DFT results

LaRu4Sb12 in Im-3 / r2SCAN+D4 / a-axis length: 9.304 angstrom; vs measured: a = 9.27 Å (X-ray diffraction)